First-principles data

At the r²SCAN level, InGaAs2 (space group P3m1) (2 + 2 superlattice) shows a volume per atom of 25.6 A^3/atom.
According to r²SCAN, MoWN4 (space group P-6m2) (1 + 1 superlattice) has an electron band mass of 0.77 m₀.
According to rev-vdW-DF2, ordered SnZn₀.₅Cd₀.₅Te₂ (space group P3m1) (superlattice period 2 + 2) has a volume per atom of 34.9 A^3/atom.
According to PBEsol, Mn2B (space group I4/mcm) has a length of lattice vector a of 5.011 angstrom, a c lattice constant of 4.063 angstrom, a density ρ of 7.858 g/cc, an average distance from each atom to its closest neighbor of 2.105 angstrom and a mean interatomic distance between manganese and its 15 nearest neighbouring atoms of 2.442 angstrom. In the lab, it shows a = 5.149, c = 4.209 Å (tetragonal) and a density of 7.2 g/cm³ (tetragonal, 298 K).
At the r²SCAN level, PbSe₂ (space group I4/mcm) shows a length of lattice vector a of 6.478 angstrom, a c lattice constant of 7.799 angstrom, a density ρ of 7.409 g/cc, an average distance from each atom to its closest neighbor of 2.653 angstrom and an average distance between each Se atom and its closest neighbour of 2.377 angstrom. In the lab, it shows a = 6.427, c = 7.703 Å (powder X-ray diffraction).
According to MACE-MPA-0 (machine-learned potential), PdNiSi (space group P4/nmm) has a volume per atom of 12.8 A^3/atom.
According to PET-MAD-S 1.6 (machine-learned potential), WC-type MoN (space group P-6m2) has a formation energy of -0.44 eV/atom. When MoN (phase not stated) is measured, the formation enthalpy is -70 kJ/mol.
At the v2-sregTM level, FePd2Cu (space group P4/mmm) shows an electronic density of states near the Fermi level (within about 0.4 eV) of 0.632 states/eV per atom, a spin polarisation near the Fermi level of -47.44 % and a max. atomic spin moment ms of 3.035 Bohr magnetons.
According to SevenNet-0 (machine-learned potential), Cu₆InSn (space group P3̄m1) (superlattice period 2 + 2) has a volume per atom of 14.4 A^3/atom.
According to r²SCAN, ordered LaCN₂Br₀.₅Cl₀.₅ (space group Pm) (superlattice period 1 + 1) has a density ρ of 4.753 g/cc, an average distance from each atom to its closest neighbor of 1.873 angstrom, a length of lattice vector a of 5.372 angstrom, a lattice parameter b of 4.052 angstrom, a c lattice constant of 7.714 angstrom and a β (conventional cell) of 100.0 °.
At the r²SCAN level, MgZnPb2Bi4 (space group P4/mmm) (1 + 1 superlattice) (remark: doubtful: it includes the strain energy of another functional's geometry) shows a formation energy of 0.11 eV/atom.
At the r²SCAN level, MoWIrCo (space group P4/mmm) (2 + 2 superlattice) shows a density ρ of 15.83 g/cc, an average distance from each atom to its closest neighbor of 2.692 angstrom, a length of lattice vector a of 3.807 angstrom, a c lattice constant of 15.37 angstrom, a mean interatomic distance between molybdenum and its 12 nearest neighbouring atoms of 2.701 angstrom and a mean interatomic distance between tungsten and its 12 nearest neighbouring atoms of 2.699 angstrom.